Compound, Space group, System, Theory, Remark, Result, measured
Pd₂CuHg₂, I4/mmm, (001) surface plane, r²SCAN, -, E_vac − E_F 4.07 eV, -
BaIrGe3, Cmmm, -, r²SCAN, -, total magnetic moment per atom 0.00 μB/atom, -
Sr2IrBe, R3m, -, r²SCAN, -, formation energy per atom -0.31 eV/atom, -
Ti₄Sn₂O₉, C2, -, r²SCAN, -, total magnetic moment per atom 0.00 μB/atom, -
ThNTe, P4/nmm, -, r²SCAN, -, total magnetic moment per atom 0.17 μB/atom, -
delafossite cuprous ferrite, R3̄m, -, r²SCAN, -, total magnetic moment per atom 0.00 μB/atom, "saturation moment per atom = 1.25 μB (delafossite, rhombohedral, powder, in a saturating field, 8 K, pulsed-field magnetization)"
Th₃PaC₄, C2/m, -, r2SCAN+rVV10, -, bulk modulus B_0 145 GPa, -
Cs₃Cu₂Br₅, Pnma, -, "derived from HSE06, and from the study of self-trapping (r2SCAN+rVV10, with the carrier's self-interaction removed)", -, computed band gap minus the self-trapped hole level depth 2.87 eV, -
Al3TaW3N8, P63/mmc, (0001) surface, r²SCAN, -, E_vac − E_F 4.20 eV, -
scheelite-type hafnium silicate, -, -, PBE0, -, total magnetic moment per atom 0.00 μB/atom, -
MoGaAl, Cmcm, (010) surface plane, RPBE, -, RPBE adsorption energy of H 0.06 eV, -
Sb(N3)3, P-1, (1-11) surface, r2SCAN+rVV10, -, surface formation energy 0.24 J/m², -
CuAl₅O₉, P321, -, r²SCAN, the magnetic order is undecided, maximum local magnetic moment 1.03 μ_B; magnetization 0.18 T; energy of the lowest non-ferromagnetic order relative to the ferromagnetic state 0.0 meV per magnetic atom, -
Zr₄W₃Re₅, R3̄m, (011̄5) surface plane, PBEsol, -, surface formation energy 3.15 J/m², -
La₇YZr₆N₁₄, R3̄, (31̄2̄4) surface plane, r²SCAN, -, E_vac − E_F 1.55 eV, -
CoTe3, P-31m, "(10-12) surface, no spin", r2SCAN+rVV10, -, surface formation energy 0.60 J/m², -